DFT results

Formula; Space group; Case; measured; Theory; Remark; Cell volume per atom [Å3/atom]
C17H15NO4; P1; -; volume 10.02 Å³/atom (293 K, diffraction); PET-MAD-S 1.6+D3(BJ) (machine-learned potential); doubtful: the cell isn't fully relaxed; 9.4
Mg6Si2NF; Fm-3m, cubic; -1.6% (111) biaxial strain; -; PET-MAD-S 1.6 (machine-learned potential); -; 14.9
NiCu5 intermetallic; R32, rhombohedral; -; -; HSE06; -; 11.7
CuCd2AlTe4; I-42m; -; -; HSE06; -; 31.3
hafnium zirconium nitride (HfZrN2); P-6m2, hexagonal; P3m1 starting geometry; -; r2SCAN; -; 11.8
Cu2AgAsS4; Pmn21, orthorhombic; -; -; r2SCAN; -; 19.4
3R-silver aluminate; -; under uniaxial strain of -0.75% in the [11-20] direction; unstrained AgAlO2 (P63/mmc): volume 11.09 Å³/atom (diffraction); r2SCAN; -; 10.9
YPS; Pnma, orthorhombic; -; -; PET-OMAD-S (machine-learned potential); -; 18.9